Simulation summary

Compound  Symmetry  System  Theory  Volume [A^3/atom]  measured
FeCo4Ni2  No. 160  (0001) in-plane biaxial strain of -1%  PBEsol  10.3  -
PbNb6S16  No. 38  at 1 GPa  r2SCAN  22.6  -
Ag2CoAu9  No. 12  -  MACE-MPA-0 (machine-learned potential)  17.5  -
carbon dioxide-III  -  at 0.5 GPa  rVV10  13.4  CO2 (Pa-3) at ambient pressure: volume 14.82 Å³/atom (150 K, diffraction)
post-perovskite magnesium metagermanate  No. 63  (001) in-plane biaxial strain of +1%  LAK  9.4  unstrained MgGeO3 (C2/c): volume 10.88 Å³/atom (293 K, diffraction)
Re3Ge  I4/mmm  -  PBEsol  14.4  -
Nb2TiSiC4  No. 156  -  LDA  12.4  -
NbRu5Al4  No. 123  -  HSE06  13.7  -
Nb2MoS2Se4  No. 156  uniaxial strain ∥ [11-20]: -1.2%  rev-vdW-DF2  21.0  -
CsICl6  No. 148  (0001) in-plane biaxial strain of -4.5%  PET-MAD-S 1.6 (machine-learned potential)  30.0  -
VFeCoGa  No. 216  -  MACE-MPA-0 (machine-learned potential)  11.8  -
NbWCr2  No. 225  -  revTPSS  13.9  -